Within MACE-MPA-0+D3(BJ) (machine-learned potential), a neutral Mo-site vacancy (V_{Mo}) in WMoS3Se [#8] (36-atom cell, from the pure elements) is found to have a formation energy of 4.44 eV.
Within DFT-HSE06, the (0001) surface of K3P [P63/mmc] (5.1 Å film) is found to have an electron affinity of 1.66 eV.
A neutral O-site vacancy (V_{O}) (site 1 of 6) in MgZn5O6 [#156] (36-atom cell) was studied in HSE06@PBE, where its theoretical widest band gap in the vicinity of the Fermi level equals 1.550 eV and its theoretical HOMO-LUMO energy gap ΔE_HL equals 1.550 eV.
The (110) surface plane of beta-copper pyrophosphate [#12] (5.2 Å film) was studied in DFT-r2SCAN, where its magnetic moment equals 0.18 μB/atom.
Within DFT-PBEsol, Al5P2As3 [#8] is found to have a formation energy from the elements of -0.49 eV/atom.
The (110) surface plane of Fe2CoPd [#123] (3.8 Å film) was studied in revPBE, where its magnetic moment equals 2.00 μB/atom.
Within DFT-PBEsol, the (100) surface plane of MgZnHgTe3 [#44] (6.7 Å film) is found to have an ionization energy of 5.15 eV.
Within DFT-r2SCAN, the (010) surface of Ta3CN2 [Amm2] (18.4 Å film) is found to have a N(E) within ~0.2 eV of E_F of 0.313 states/eV per atom.
A 2D form of HfVS4 [#10] (2 layers) was studied in PBE+D3(BJ), where its magnetic moment equals 0.17 μB/atom.
Pd2GeSi [#4] was studied in RPBE (remark: doubtful: it includes the strain energy of another functional's geometry), where its formation energy from the elements equals -0.32 eV/atom.
Within DFT-PBEsol, LuSc2N3 [P-3m1] is found to have a N(E) within ~0.2 eV of E_F of 0.025 states/eV per atom.
Neutral Hf on the Zr site (Hf_{Zr}) in Hf3ZrC4 [#47] (32-atom cell, from the pure elements) was studied in DFT-r2SCAN, where its formation energy equals -0.16 eV.
A sheet of Bi6Sb2Se7S5 was studied in PBEsol+D3(BJ) (remark: doubtful), where its ionization energy equals 6.07 eV.
Ti2PdNiSi2 [#26] was studied in DFT-PBE, where its theoretical band gap equals 0.00 eV.
L12 TiPt3 [#221] was studied in DFT-r2SCAN, where its formation energy from the elements equals -0.92 eV/atom.
Within DFT-r2SCAN, Ba2Se3S [#7] (remark: doubtful) is found to have an average high-frequency dielectric constant of 5.673 and a direction-averaged n(0) of 2.382.
Within revPBE, the (100) surface plane of Sr2CN2Cl2 [#12] (9.5 Å film) is found to have an electron affinity of 0.35 eV.
A Bi-on-Ge substitution (Bi_{Ge}) in Si4GeSn3 [#8] (1 in 4) was studied in DFT-r2SCAN, where its N(E) within ~0.4 eV of E_F equals 0.123 states/eV per atom.
A neutral P-site vacancy (V_{P}) in Al5PAs4 [#160] (40-atom cell) was studied in DFT-PBE (remark: doubtful: the moment doesn't fit the electron count, so bands are partly filled on this k-mesh), where its total spin moment per cell equals 0.777 μ_B and its largest local magnetic moment (spin contribution) equals 0.043 μ_B.
A 2D form of BaZrTe6 [#38] (2 layers) was studied in DFT (LDA) (remark: doubtful), where its work function Φ equals 4.54 eV.
BaSr3Zr4O12 [#6] was studied in DFT-PBE, where its ρ equals 5.512 g/cm^3, its nearest-neighbor distance averaged over all atoms equals 2.207 angstrom, its lattice parameter along the a axis equals 5.878 angstrom, its unit-cell parameter b equals 8.312 angstrom, its lattice constant c equals 5.901 angstrom and its lattice parameter β (conventional cell) equals 90.13 degrees.
The (100) surface of CsRb [P4/mmm] (7.0 Å film) was studied in DFT-PBE, where its surface energy per unit area equals 0.08 J/m2.
An Ag-on-Mg substitution (Ag_{Mg}) in Li7Mg [#187] (1 in 6) was studied in PBE+D4 (remark: doubtful: it includes the strain energy of another functional's geometry), where its substitution energy equals 0.08 eV.
Within r2SCAN+D4, the (110) surface plane of CsCl-type rubidium iodide [#221] (18.5 Å film) is found to have a theoretical minimum direct band gap of 3.987 eV. Experimentally, bulk RbI (Fm-3m) has a band gap of 6.2 eV (at an uncertain temperature).